Computed values

PuNi3-type PrNi$_3$; r²SCAN (remark: 4f moments left out; the magnetic order is undecided); magnetic moment 0.13 μB/atom [experiment: saturation moment per atom = 0.393 μB]
SrCdI$_4$ [Cmcm, No. 63]; r²SCAN; density 4.28 g/cm³; energy above competing phases 35 meV/atom; cohesive energy 2.62 eV/atom
Li$_5$Cd$_4$Al$_2$VS$_{12}$ [P2, No. 3]; r²SCAN; volume 21.8 Å³/atom
Bi$_4$Fe$_2$O$_9$ [Pc, No. 7]; r2SCAN+U; formation energy -1.42 eV/atom
Mg4AgSb3 [R3m]; r2SCAN+rVV10; volume 24.9 Å³/atom
Lu$_2$TiTa$_2$Ru$_{10}$Sn$_5$ [I4/mmm, No. 139]; r²SCAN; formation energy -0.53 eV/atom
AgBiRuO$_4$ [P1, No. 1]; r2SCAN+rVV10; formation energy -1.01 eV/atom
AsF$_3$ [Pnma, No. 62]; r2SCAN+rVV10; density 3.58 g/cm³; cohesive energy 3.72 eV/atom
AgBS$_2$ [I-42d, No. 122]; r2SCANh; magnetic moment 0.00 μB/atom
LiReO4 [P63mc]; the RPA on the volume (on r2SCAN's orbitals); volume by the RPA 25.22 Å³ per atom [experiment: LiReO4 (P-1): volume = 14.47 Å³/atom (diffraction)]
CaAl$_2$TaS$_6$ [P2$_1$, No. 4]; r²SCAN; formation energy -1.46 eV/atom
Fe4CoPt2Ga [P4/mmm], (112) surface; r²SCAN; work function 4.81 eV